Within HSE06@PBE, Tl2ClI [Amm2] (-2.4% biaxial strain in the (001) plane, other dimensions held) is found to have a computed VBM–CBM gap of 2.0 eV.
Within SevenNet-l3i5 (machine-learned potential), NbSbO₅ [No. 9] (remark: without LO-TO splitting) is found to have a highest Γ-point phonon frequency of 889 cm⁻¹.
Within DFT-PBE, polar orthorhombic ZrO₂ is found to have a density of 5.874 g/cm^3, a mean nearest-neighbour distance of 2.077 angstrom, a lattice parameter a of 5.324 angstrom, a lattice parameter b of 5.101 angstrom, a c of 5.130 angstrom and a mean distance d_avg of the 7 nearest atoms from the Zr site of 2.179 angstrom. Experimentally, ZrO2 (Pca21) has a = 5.26, b = 5.068, c = 5.077 Å (diffraction, on the paper's own axes). Experimentally, ZrO2 (phase not stated) has a density of 6.1 g/cm³ (ceramic, hot isostatically pressed).
Within MACE-MPA-0 (machine-learned potential), Na₂SO [No. 157] ((0001) biaxial strain, ε = +2%) is found to have an energy difference ΔE with respect to the unstrained lattice of 3.038 meV/atom and an average of the two in-plane principal stresses (tension taken as positive) of 1.314 GPa.
Within HSE06@PBE, 1T-HfS₂ ((0001) biaxial strain, ε = -1.2%) is found to have a computed smallest valence-to-conduction band gap at the same k-point of 2.744 eV.
Within DFT-r2SCAN, HfTi₆N₇ [No. 139] ((001) biaxial strain, ε = +2%) is found to have a relative change in the (001) interplanar spacing of -0.891 %.
Within DFT-HSE06, SnGeSi₂O₈ [No. 71] is found to have a computed smallest valence-to-conduction band gap at the same k-point of 4.528 eV.
InCuSc2O4 [P-6m2] (on the lattice of InCuGa2O4) was studied in MACE-MPA-0 (machine-learned potential), where its bulk modulus equals 206 GPa.